O2 Se1 Sm2 (P-3m1, No. 164) was studied in EV93, where its largest single-site spin moment (m_max) equals 5.026 μB.
Within DFT (PBEsol), magnesium tantalum oxide (MgTa5O12) (C2, No. 5) is found to have a volume of 13.1 A^3/atom.
Experiment gives La3NbO7 (Cmcm) a volume of 15.01 Å³/atom (diffraction). Within MACE-MPA-0 (machine-learned potential), lanthanum niobium oxide (La3NbO7) (Cmcm, No. 63) is found to have a volume of 15.2 A^3/atom.
Within DFT (r2SCAN), barium fluorosilicate (R-3, No. 148) (same cell size and shape as SrSiF6) is found to have a median photon energy hν for optical transitions of 18.11 eV.
Within DFT (r2SCAN), MgCoNi3O8 (R-3m) is found to have a volume of 10.0 A^3/atom.
the Cd-Mn-Pd compound Cd4MnPd5 (P4/mmm, No. 123) ((001)-layered antiferromagnetic order) was studied in DFT (PBEsol) (remark: doubtful), where its energy difference ΔE with respect to the ferromagnetically initialised state equals 26.61 meV per Mn atom.
Within r2SCAN+rVV10, Pt1 S2 Se2 Ti1 (P-3m1, No. 164) (-0.75% equibiaxial strain in (11-20)) is found to have a strain energy of 0.669 meV atom⁻¹ and an average of the two in-plane principal stresses (tension taken as positive) of -0.679 GPa.
C6H9N3S2 (P2_1, No. 4) (+1.5% equibiaxial strain in (001)) was studied in rVV10, where its cell length a equals 6.150 Å, its b equals 7.523 Å, its unit cell dimension c equals 10.27 Å, its D_calc equals 1.309 g/cm3, its mean nearest-neighbour (NN) spacing equals 1.186 Å and its smallest first-neighbour distance of carbon equals 1.084 Å.